DFT results

PBEsol+D3(BJ) run on Hf2NbMo3 [R-3m, no. 166] finished: volume = 17.4 Å³ per atom
SevenNet-l3i5 (machine-learned potential) run on CoNiV2As4 [P-3m1] finished: bulk modulus = 156 GPa
mBEEF run on HfZrTiS6 [Cm, no. 8] finished: theoretical band gap = 0.84 eV
DFT (r2SCAN) run on ordered Ba2SiN2BrI0.5Cl0.5 [P1, no. 1] finished: mean electron mass = 0.47 electron masses
DFT (PBEsol) run on SnTiO3 [Amm2, no. 38] finished: energy of formation = -2.38 eV per atom
r2SCAN-L run on Ga3Al3N4Sb2 [P3m1] (remark: doubtful) finished: reflectance at 589 nm = 70.83 %, refractive index at 589 nm = 0.941, extinction coefficient at 589 nm = 3.022, extinction coefficient at 193 nm = 1.620
DFT (LDA) run on quaternary Heusler CrFeCoGe [F-43m], -0.8% biaxial strain in the (001) plane finished: net moment = 0.75 μB per atom [experimental value: unstrained CrFeCoGe (F-43m): saturation moment per atom 0.75 μB (polycrystal, 5 K, M(H) in a PPMS)]
r2SCAN-L run on WSnTe4 [Cm, no. 8] finished: theoretical band gap = 0.00 eV
DFT (PBEsol) run on Gd2S2Te [P-3m1, no. 164] finished: density = 6.435 g/cm³, mean distance to the nearest neighbour = 2.805 Å, lattice constant a = 4.479 Å, lattice constant c = 7.520 Å, mean distance from the Gd site to its 4 nearest neighbours = 2.708 Å
r2SCAN+rVV10 run on CdClI [P2_1/m, no. 11] finished: theoretical band gap = 2.87 eV
PET-OMat-S (machine-learned potential) run on Co3Sn2Sb [P4/mmm, no. 123] finished: shear modulus (Hill average) = 12.75 GPa, Young's modulus (Hill average) = 36.68 GPa, elastic constant C11 = 129.2 GPa, elastic constant C12 = 88.25 GPa, elastic constant C13 = 82.63 GPa, elastic constant C33 = 127.9 GPa
DFT (r2SCAN) run on ordered Sc0.5Al2.5BN4 [P3m1, no. 156] finished: hole mass (harmonic mean over directions) = 1.123 m_e